Computed values

Compound, Symmetry, Theory, Remark, net magnetic moment μ [Bohr magnetons per atom], measured
cubic Ca6GeO8, #225, DFT-r2SCAN, -, 0.00, -
rhombohedral Mg2TaB4, #166, DFT-r2SCAN, -, 0.00, -
monoclinic NaCu3Zr2O6, #12, DFT-r2SCAN, -, 0.00, -
cubic Ni3BeB, #204, DFT-r2SCAN, -, 0.00, -
V3W11Mo2SnAs, I4mm, DFT-r2SCAN, -, 0.00, -
tetragonal MnNiAl2, #139, DFT-r2SCAN, -, 0.00, "Ni0.5Mn0.5Al (alloy, Pm-3m): saturation moment per atom = 0.385 μB (4 K, vibrating sample magnetometry)"
orthorhombic MgCu6Ga6, #71, DFT-r2SCAN, -, 0.00, -
Ta2N, P-31m, DFT-r2SCAN, -, 0.00, -
tetragonal TiWC2, #123, DFT-r2SCAN, -, 0.00, -
trigonal Hf2Zr2C3Bi2, #164, DFT-r2SCAN, -, 0.00, -
trigonal Ti5Nb4Pt6B18, #164, DFT-r2SCAN, -, 0.00, -
orthorhombic LaEuN3, #63, DFT-r2SCAN, -, 1.14, -
Cs2O, Pnma, r²SCAN+rVV10, -, 0.00, -
Ba6Ti5OS15, C2221, DFT-r2SCAN, -, 0.00, -
Sr3Zn2As2S2, C2/c, r²SCAN+rVV10, -, 0.00, -
monoclinic TiVO4, #11, r²SCAN+rVV10, the magnetic order is undecided, 0.17, -